rock-salt GeC(001) surface [#225], 4.3 Å film; DFT-LDA; work function 4.88 eV
rutile MoO2(001) surface [#136], 4.7 Å film; DFT (PBEsol); work function 3.17 eV; vs experiment: MoO2 (P21/c): work function 5.9 eV (photoemission spectroscopy)
ZrSiS [#67], O dopant on a S site, under +1.6% of biaxial strain in the (110) plane, 1 in 8; DFT (PBEsol); lattice constant a 4.881 Å; lattice constant b 5.050 Å; lattice constant c 8.170 Å; mean distance from the doped site to its 5 nearest neighbours 2.566 Å; change in volume per atom -1.309 %
diaspore-type HGaO2(010) surface, 4.5 Å film; revTPSS (remark: doubtful: it includes the strain energy of another functional's geometry); surface energy 1.19 J/m2
InTe [#140]; DFT (PBEsol); volume 30.4 Å³/atom; vs experiment: InTe (Fm-3m): volume 29.22 Å³/atom (diffraction)
beta-GaSe, ultrathin sheet, 2 layers; optB86b-vdW; ionization energy 5.61 eV; vs experiment: GaSe (P-6m2): ionisation energy 5.4 eV (ultraviolet photoemission in ultrahigh vacuum)
Cd2TiSnO6 [R3]; DFT (PBEsol); hole mass (harmonic mean over directions) 1.242 m_e
ordered W0.25Mo0.75N [#187], neutral missing W atom, 32-atom cell; DFT (PBEsol); mean outward shift of the defect site's first shell of neighbours 0.030 Å; largest shift of a host atom 0.180 Å
Hf3WO8(100) surface [#65], 3.4 Å film; DFT-LDA; work function 6.50 eV
In2Al2N3P [Cm], (010) surface, 3.5 Å film; DFT (PBEsol); mean distance to the nearest neighbour 1.918 Å; distance between the film's outermost nuclei 3.127 Å; shortest distance between two atoms 1.776 Å
β-NiAs2(010) surface, 11.5 Å film; DFT (PBEsol); density of states within about 0.2 eV of the Fermi level 0.488 states/eV per atom
ordered Sc0.75Al0.25N [#12], neutral missing Sc atom (site 1 of 2), 32-atom cell; DFT (r2SCAN); calculated widest gap near the Fermi level 1.221 eV; calculated gap between filled and empty levels 0.000 eV